Calculated properties

crystal	space group	system	method	result	lab value
body-centered tetragonal tin	I4/mmm, #139	-	PBE	mass per unit volume 7.060 g/cm3; mean nearest-neighbour distance 3.347 Å; lattice parameter along the a axis 3.555 Å; cell parameter along the c axis 4.419 Å; average distance d_avg from Sn to the 12 nearest atoms 3.416 Å	a = 3.182, c = 5.831 Å (diffraction); Sn (A5, I41/amd): density 7.3 g/cm³ (298 K)
BiLiTe₂	I4₁/amd, #141	-	r2SCAN	mass per unit volume 6.497 g/cm3; mean nearest-neighbour distance 3.101 Å; lattice parameter along the a axis 6.202 Å; cell parameter along the c axis 12.52 Å; average distance d_avg from Li to the 6 nearest atoms 3.111 Å	-
GaInB₂P₂Sb₂	P3m1, #156	superlattice, 1/1 stacking	LDA	mass per unit volume 5.366 g/cm3; mean nearest-neighbour distance 2.161 Å; lattice parameter along the a axis 3.782 Å; cell parameter along the c axis 12.78 Å; average distance d_avg from Ga to the 4 nearest atoms 2.409 Å; average distance d_avg from In to the 4 nearest atoms 2.525 Å	-
ordered HgTe₀.₅Se₀.₅	P3m1, #156	superlattice, 1/1 stacking	r2SCAN	mass per unit volume 7.726 g/cm3; mean nearest-neighbour distance 2.726 Å; lattice parameter along the a axis 4.515 Å; cell parameter along the c axis 7.398 Å; average distance d_avg from Se to the 4 nearest atoms 2.720 Å; average distance d_avg from Te to the 4 nearest atoms 2.820 Å	-